DFT-r2SCAN run on tantalum nitride (Ta₅N₆) (P6₃/mcm), (112̄3)-oriented surface finished: workfunction = 3.82 eV
PET-MAD, by heating in classical dynamics run on cobalt ruthenium phosphide (CoRuP₂) (P2₁/m), temperature: 1600 finished: temperature of the first symmetry change of the time-averaged structure in molecular dynamics with a universal interatomic potential = 250 K
DFT-r2SCAN run on calcium thorium palladium boride (CaThPd₆B) (R3m), (112̄0)-oriented surface finished: workfunction = 4.10 eV
r2SCAN+rVV10 run on NiTh2N3 (Immm), (013) surface finished: specific surface energy = 1.54 J m⁻²
DFT-r2SCAN run on Ba₂GeS₄ (Pnma) finished: formation energy per atom = -1.70 eV atom⁻¹
r2SCAN+rVV10 run on Cs₂ThRu₄Si₂P₂ (I4/mmm) finished: cell volume per atom = 26.1 A^3/atom
r2SCAN+rVV10 run on cesium yttrium bismuth telluride (CsY₁₂Bi₉Te₆) (P3̄1m) finished: D_calc = 6.20 g/cm3, energy above the lowest-energy combination of other phases = 66 meV atom⁻¹, atomization energy per atom = 4.50 eV atom⁻¹, DOS at E_F = 0.15 per eV per atom
DFT-r2SCAN run on yttrium tantalum germanide (Y₂Ta₃Ge₄) (Pnma) finished: mean energy for a set of vacant lattice sites = 2.42 eV
DFT-HSE06 run on thallium zinc molybdenum oxide (Tl₂Zn₃Mo₆O₁₆) (R3̄m) finished: theoretical smallest direct gap = 2.54 eV, theoretical SOC-corrected band gap = 2.43 eV
DFT-r2SCAN run on (110) GaCrSiO₅ surface (Pnnm) finished: specific surface energy = 0.91 J m⁻²
DFT-HSE06 run on tetragonal Mo₂N finished: theoretical band gap E_g = 0.00 eV; vs experiment: Mo2N (phase not stated): band gap = 0 eV (a metal, no gap)
DFT-r2SCAN run on Zr12PdC8Sb8 (R-3m) finished: D_calc = 6.86 g/cm3, energy above the lowest-energy combination of other phases = 57 meV atom⁻¹, atomization energy per atom = 6.09 eV atom⁻¹, DOS at E_F = 0.26 per eV per atom
DFT-r2SCAN run on Lu₁₂Zr₁₀GeSiO₄₂ (Cm) finished: cell volume per atom = 15.3 A^3/atom
DFT-r2SCAN run on titanium tantalum silicide (TiTa₂Si₆) (C222), slab: large finished: E_ads(H) from r2SCAN = -0.44 eV
DFT-r2SCAN run on GeSi3C4 (Pmn21) finished: electronic dielectric permittivity ε_el (r2SCAN meta-GGA) = 6.86
DFT-r2SCAN run on (011̄2) alpha-quartz-type GaAsO₄ surface (P3₁21) (remark: on (01−12), O next to Ga, H to O) finished: dissociative chemisorption energy of H₂O with neighbouring fragments, using the run's exchange-correlation functional = -0.58 eV
r2SCAN+rVV10 run on KAgSe (P63/mmc) finished: cell volume per atom = 26.4 A^3/atom; vs experiment: KAgSe (P4/nmm): volume = 25.84 Å³/atom (diffraction)
DFT-r2SCAN run on molybdenum platinum silicide (MoPt₅Si) (P4/mmm), (001)-oriented surface finished: workfunction = 5.26 eV
r2SCAN+U run on orthorhombic Fe₂W₃O₁₂ finished: magnetic moment = 0.00 μB per atom
r2SCAN+rVV10 run on GaBrCl₂ (Fddd) finished: cell volume per atom = 24.0 A^3/atom
RPA, on RPBE's structures run on (001) intermetallic ThPd₅Ga₂ surface (I4/mmm), sites: 2 finished: CO adsorption energy (RPA) = -0.02 eV
DFT-r2SCAN run on Ge5V6O25 (R-3) finished: cell volume per atom = 15.6 A^3/atom
DFT-r2SCAN run on lithium aluminum titanium oxide (LiAlTi₂O₆) (R3), neutral oxygen-site vacancy finished: change in net magnetic moment per vacancy = 0.00 Bohr magnetons
DFT-r2SCAN run on scandium indium oxide (ScInO₃) (R3̄) finished: theoretical band gap E_g = 3.89 eV